Calculated properties

1. WSiC₂ [P6₃mc, no. 186], (0001) biaxial strain, ε = -1.5%: DFT-PBE volume 11.5 Å³/atom
2. YGa2InN4 [I-4m2]: DFT-PBEsol density 7.113 g/cm³, mean distance to the nearest neighbour 2.063 Å, lattice constant a 4.663 Å, lattice constant c 8.572 Å, mean distance from the Ga site to its 6 nearest neighbours 2.219 Å
3. NbWS₄ [P6̄m2, no. 187]: GFN1-xTB (tight binding) volume 16.8 Å³/atom
4. Hf₃AuZn₂ [P3̄m1, no. 164]: SevenNet-l3i5 (machine-learned potential) elastic constant C11 180.4 GPa, elastic constant C12 107.8 GPa, elastic constant C13 85.86 GPa, elastic constant C33 190.7 GPa, elastic constant C44 17.53 GPa
5. Lu₃Sc₅Se [P6̄2m, no. 189]: r2SCAN+SOC density of states within about 0.2 eV of the Fermi level 1.064 states/eV per atom
6. In2ClI [Amm2], +3.6% biaxial strain in the (001) plane: DFT (LDA) volume 31.4 Å³/atom
7. Cu₂AlGaO₄ [P312, no. 149]: PBE+D3 (remark: doubtful: it includes the strain energy of another functional's geometry) energy relative to the P-3m1 order -4.193 meV/atom
8. Zn₂SnO₄ [Pbam, no. 55], (001) biaxial strain, ε = -0.5%: DFT-PBEsol (remark: doubtful) hole mass (harmonic mean over directions) 4.375 m_e
9. LaPd2P2 [I4/mmm], +2.4% biaxial strain in the (001) plane: DFT-PBEsol strain normal to the (001) plane -2.488 %
10. Y₂Zr₂O₇ pyrochlore, (001) biaxial strain, ε = -2.4%: DFT-r2SCAN calculated band gap 3.21 eV
11. In2PtBi2 [C2/c], +3.6% biaxial strain in the (001) plane, other dimensions held: DFT-PBEsol (remark: doubtful) density of states within about 0.2 eV of the Fermi level 0.530 states/eV per atom
12. InAlGa₂O₆ [Cm, no. 8]: DFT-PBEsol hole mass (harmonic mean over directions) 1.177 m_e
13. Pb₃Si₃C₄Ge₂ [P3m1, no. 156], at 20 GPa: RPBE density of states within about 0.4 eV of the Fermi level 0.169 states/eV per atom
14. ZnMn [Pm3̄m, no. 221]: DFT-PBEsol density 7.858 g/cm³, mean distance to the nearest neighbour 2.547 Å, lattice constant a 2.940 Å, mean distance from the Zn site to its 8 nearest neighbours 2.547 Å; vs measured: a = 3.07 Å (diffraction)
15. WMo₃N₂ [C2/m, no. 12]: DFT (LDA) density of states within about 0.4 eV of the Fermi level 0.562 states/eV per atom
16. HgZnSe₂ [P3m1, no. 156], 25% unlike-species pairs, P3m1 ordering: DFT-PBEsol volume 25.6 Å³/atom
17. Ta₆AlSiC₄ [P6̄m2, no. 187]: MACE-MPA-0 (machine-learned potential) shear modulus (Hill average) 143.0 GPa, Young's modulus (Hill average) 363.4 GPa, elastic constant C11 448.6 GPa, elastic constant C12 164.4 GPa, elastic constant C13 192.9 GPa, elastic constant C33 385.2 GPa
18. Sb₂S₃, nanosheet, ε = +4.8% along the shortest lattice translation, zero transverse strain: DFT-PBEsol electron affinity 5.59 eV
19. Cd₂PCl [R3̄m, no. 166], lattice fixed to that of Cd₂AsCl: PW91 density of states within about 0.2 eV of the Fermi level 0.172 states/eV per atom, mean Fermi velocity 4.559 10⁵ m/s
20. WMo [Cmmm, no. 65], (100) biaxial strain, ε = -2%: DFT-PBE volume 15.7 Å³/atom
21. La₃Co₅HfO₁₄ [P1, no. 1]: PBE+U net magnetic moment 0.17 μB/atom
22. Mg₆CdZnO₈ [Cmmm, no. 65]: DFT (LDA) formation energy -2.67 eV/atom
23. Ti₄S₅Se₃ [P3m1, no. 156], 10% unlike-species pairs, P3m1 ordering: DFT (LDA) (remark: doubtful: it includes the strain energy of another functional's geometry) energy relative to the P3m1 order with 25% unlike pairs 0.578 meV/atom
24. rock-salt ScN [Fm-3m], -2.25% biaxial strain in the (001) plane: PET-MAD-S 1.6 (machine-learned potential) (remark: without LO-TO splitting) highest zone-center phonon frequency 431 cm-1; vs measured: ScN (Fm-3m): highest zone-centre phonon = 340.7 cm⁻¹ (film, spectroscopic ellipsometry)